fcc cobalt / PBEsol, Reuss's bound at 300 K / bulk modulus in the Reuss approximation at 300 K calculated with the PBEsol functional: 230.9 GPa; vs expt.: bulk modulus 182 GPa (300 K)
calcium ferrite-type magnesium aluminate (Pnma, No. 62) / PBEsol, Reuss's bound at 300 K / bulk modulus in the Reuss approximation at 300 K calculated with the PBEsol functional: 193.1 GPa; vs expt.: bulk modulus 213 GPa (calcium ferrite type, pressure derivative fixed to 4)